Simulation summary

Task: estimate the optB88-vdW result for the neutral La self-interstitial (Laᵢ) in PdLa₂Si₃ in P6/mmm (24-atom simulation cell, with respect to the elemental phases) (remark: doubtful: it includes the strain energy of another functional's geometry).
Answer: energy of formation 4.0 eV

Q: What does rev-vdW-DF2 give for the (001) surface of scheelite-type CaMoO4 in I41/a (8.5 Å film) (remark: doubtful: it includes the strain energy of another functional's geometry)?
A: The surface energy σ is 0.6 J m-2.

Q: What does DFT-PBEsol give for the Sc₂C (112̄0) surface in P3̄m1 (9.9 Å thick film)?
A: The surface energy σ is 1.7 J m-2.

Task: estimate the rSCAN result for RbCsH₂Br₃Cl in C2 (remark: doubtful: it includes the strain energy of another functional's geometry).
Answer: E_mix (ref. CsRbH₂Cl₄ and CsRbH₂Br₄, both I422) -0.051 meV/atom

Q: What does hybrid DFT (HSE06) give for the (10-10) surface of PdGaO2 in R-3m (8.4 Å film) (remark: doubtful: it includes the strain energy of another functional's geometry)?
A: The surface energy σ is 1.9 J m-2.

Q: What does vdW-DF-C09 give for a substitutional Cd impurity at the In site (Cd_In) in ordered CuIn₀.₅Ga₀.₅Te₂ in I4̄2m (1-in-4 replacement)?
A: The substitution energy E_sub is 0.3 eV.

Q: What does hybrid DFT (HSE06) give for the (11-20) surface of Zr2TaC2N in P3m1 (9.7 Å film)?
A: The DOS near EF (about ±0.2 eV) is 0.271 states/eV per atom.

Q: What does DFT-PBEsol give for Pb5SSe4 in I4/m?
A: The volume per atom is 28 A^3/atom.

Q: What does hybrid DFT (HSE06) give for the (001) surface of TiTa6W5 in Immm (13.6 Å film)?
A: The calculated bandgap is 0.0 eV.

Task: estimate the SOGGA result for the GaAgTe₂ (010) surface in P2₁/c (12.2 Å thick film) (remark: doubtful: it includes the strain energy of another functional's geometry).
Answer: surface energy σ 0.3 J m-2

Q: What does TM give for AuAgK₂SeS in Cm?
A: The formation enthalpy is -0.6 eV per atom.

Task: estimate the hybrid DFT (HSE06) result for a neutral missing Al atom (V_Al) (site 2 of 2) in Al₂GaIn₄As₇ in R3m (42-atom simulation cell, with respect to the elemental phases) (remark: doubtful: it includes the strain energy of another functional's geometry).
Answer: energy of formation 4.1 eV

Q: What does DFT (r2SCAN) give for a neutral missing La atom (V_La) in Pd₂LaBaAs₂ in P3̄m1 (24-atom simulation cell, with respect to the elemental phases)?
A: The energy of formation is 5.9 eV.

Task: estimate the DFT (r2SCAN) result for WSi₇GeC₇ in Cm (intermediate pair) (remark: doubtful: the cells may differ in a second way, such as a distortion that only some of them made, so their differences needn't come from the stated change).
Answer: E(pair) − E(isolated defects) -1.296 eV

Task: estimate the optB88-vdW result for the SnAuAs (112̄0) surface in P3m1 (9.8 Å thick film).
Answer: calculated bandgap 0.0 eV

Task: estimate the DFT (r2SCAN) result for a neutral Hf vacancy in Hf4InGa in P4/mcc (24-atom cell).
Answer: average outward relaxation of the first-neighbor shell around the defect -0.464 Å and displacement d_max of the most displaced host atom 1.401 Å

Task: estimate the rVV10 result for a sheet of AlPSe3 in R3 (1 layer).
Answer: directionally averaged hole effective mass (harmonic mean) 0.349 mₑ

Q: What does PBEsol+SOC give for MnLiSb in P4/nmm?
A: The maximum atom-resolved spin moment is 3.887 Bohr magnetons and the magnitude of the largest atomic orbital magnetic moment is 0.040 Bohr magnetons.

Task: estimate the DFT (r2SCAN) result for ordered Sr₀.₅Ca₀.₅Ni₂Sn in P6̄m2.
Answer: DOS near EF (about ±0.4 eV) 0.599 states/eV per atom

Task: estimate the hybrid DFT (HSE06) result for the Zn₄Rh₂Mg₃ (100) surface in C2/m (16.6 Å thick film).
Answer: DOS near EF (about ±0.2 eV) 0.262 states/eV per atom

Task: estimate the DFT (r2SCAN) result for a substitutional Tl impurity at the Cd site (Tl_Cd) (site 3 of 4) in ordered Cd₀.₈₇₅Zn₀.₁₂₅S in Imm2 (1-in-14 replacement).
Answer: unit-cell parameter a 7.757 Å, lattice parameter b 10.81 Å, length of lattice vector c 7.765 Å, doped-site bond distance d_avg, averaged over the 6 nearest neighbours 2.819 Å and volume change per atom 1.304 %

Q: What does r2SCAN+SOC give for Ta substituting for Nb in Nb3Rh in Pm-3n (1 in 24)?
A: The DOS near EF (about ±0.4 eV) is 0.808 states/eV per atom.

Q: What does EV93 give for B11 AuTi in P4/nmm?
A: The DOS near EF (about ±0.4 eV) is 0.577 states/eV per atom.

Task: estimate the DFT (r2SCAN) result for the Pt₃SSe₃Te₂ (010) surface in Cm (7.8 Å thick film).
Answer: DOS near EF (about ±0.2 eV) 0.462 states/eV per atom

Task: estimate the DFT (r2SCAN) result for TiHf₂SiO₈ in I4̄m2.
Answer: unit-cell parameter a 6.675 Å and length of lattice vector c 6.174 Å

Q: What does DFT-PBEsol give for TaTi₃Ge₂Si₆ in C222?
A: The DOS near EF (about ±0.4 eV) is 0.283 states/eV per atom.

Q: What does DFT (LDA) give for a substitutional C impurity at the Ga site (C_Ga) in 2H-GaS (doped with 25% carbon)?
A: The calculated highest occupied to lowest unoccupied eigenvalue gap is 0.000 eV.

Q: What does HSE06+D3(BJ) give for a substitutional P impurity at the Se site (P_Se) (next to 3 Ge) in ordered Sn₀.₅Ge₀.₅SSe in P3m1 (1-in-8 replacement)?
A: The calculated largest energy gap near the Fermi level is 0.386 eV, the calculated highest occupied to lowest unoccupied eigenvalue gap is 0.386 eV, the cell spin magnetic moment is 1 Bohr magnetons and the maximum atom-resolved spin moment is 0.377 Bohr magnetons.

Task: estimate the r2SCAN+D3(BJ) result for a two-dimensional crystal of NbS₂ in R3̄m (2-layer-thick film).
Answer: average nearest-neighbor distance 2.472 Å, out-of-plane distance between the outermost atoms 9.091 Å and average spacing between neighboring layers 6.039 Å

Q: What does DFT (r2SCAN) give for a substitutional Mo impurity at the Si site (Mo_Si) (site 2 of 2) in kyanite (Al₂SiO₅) (1-in-4 replacement)?
A: The calculated highest occupied to lowest unoccupied eigenvalue gap is 1.879 eV.

Q: What does PET-OMat-S (machine-learned potential) give for hexagonal WC in P6̄m2?
A: The volume per atom is 11 A^3/atom.
When it is measured, the volume is 10.38 Å³/atom (diffraction).

Task: estimate the SevenNet-0 (machine-learned potential) result for AlLaF₆ in Fm3̄m.
Answer: volume per atom 18 A^3/atom